Computed values

PBE predicts that NiPd<sub>5</sub>Ge<sub>3</sub> (Amm2) (remark: doubtful: it includes the strain energy of another functional's geometry) has a heat of formation of -0.4 eV atom⁻¹.

Experiment gives HfN (Fm-3m) a formation enthalpy of -373.6 kJ/mol (298 K, Kubaschewski thermochemical tables). PBE predicts that HfN (F-43m) has a heat of formation of -1.5 eV atom⁻¹.

SevenNet-l3i5 (machine-learned potential) gives Cu<sub>2</sub>CoRu (Fm-3m) a heat of formation of 0.3 eV atom⁻¹.

SCAN gives Ti<sub>2</sub>MoSe<sub>6</sub> (C2/m) (remark: doubtful: it includes the strain energy of another functional's geometry) a heat of formation of -1.0 eV atom⁻¹.

PET-OMat-S (machine-learned potential) predicts that CuRuTaTi (P4mm) has a heat of formation of -0.3 eV atom⁻¹.

PBEsol gives RbInBr4 (P21/c) a heat of formation of -1.3 eV atom⁻¹.

PET-MAD-S 1.6+D3(BJ) (machine-learned potential) predicts that Sc2YAl2N5 (C2/m) has a heat of formation of -1.8 eV atom⁻¹.

r2SCAN predicts that TaAlS<sub>4</sub> (I4<sub>1</sub>md) has a heat of formation of -1.0 eV atom⁻¹.

PBEsol gives ZnCdMgS<sub>3</sub> (P3m1) a heat of formation of -0.9 eV atom⁻¹.

PET-OMat-S (machine-learned potential) gives CoNi4Si10 (I4/mmm) a heat of formation of -0.4 eV atom⁻¹.

PBE predicts that Zr<sub>2</sub>BiLiO<sub>6</sub> (P4/mmm) has a heat of formation of -2.4 eV atom⁻¹.

optB88-vdW predicts that MoWS<sub>2</sub>Se<sub>2</sub> (Cm) (remark: doubtful: it includes the strain energy of another functional's geometry) has a heat of formation of -0.8 eV atom⁻¹.

rVV10 predicts that Pb2SnTiS6 (Pmm2) has a heat of formation of -0.7 eV atom⁻¹.

PBEsol gives SnIn<sub>4</sub>Ag<sub>3</sub> (Pm) a heat of formation of 0.0 eV atom⁻¹.

PBE predicts that Co<sub>12</sub>Nd<sub>2</sub>As<sub>3</sub>P<sub>4</sub> (P-6) has a heat of formation of -0.6 eV atom⁻¹.

PBE predicts that CoNiSi2 (Pmn21) has a heat of formation of -0.5 eV atom⁻¹.

r2SCAN predicts that PbNi<sub>2</sub>LaSi (I4mm) has a heat of formation of -0.5 eV atom⁻¹.

PBE gives Sc<sub>3</sub>Y<sub>2</sub>N<sub>5</sub> (C2/m) (remark: doubtful: it includes the strain energy of another functional's geometry) a heat of formation of -1.8 eV atom⁻¹.

PET-OMAD-S (machine-learned potential) predicts that PbCdTi<sub>2</sub> (Imma) has a heat of formation of 0.0 eV atom⁻¹.

PBE predicts that SnC<sub>2</sub>O<sub>6</sub> (C222) has a heat of formation of -1.0 eV atom⁻¹.

PBE predicts that ZrSi4C5 (P3m1) has a heat of formation of -0.1 eV atom⁻¹.

PBE gives Ba2MnFeO6 (P4/mmm) (remark: doubtful: it includes the strain energy of another functional's geometry) a heat of formation of -2.2 eV atom⁻¹.

MACE-MPA-0 (machine-learned potential) gives InScTe3 (Cc) (remark: doubtful: it relaxed to a cell whose proportions differ from the given one's by over 8%) a heat of formation of -0.7 eV atom⁻¹.

LDA gives In<sub>4</sub>PBi<sub>3</sub> (Amm2) a heat of formation of 0.0 eV atom⁻¹.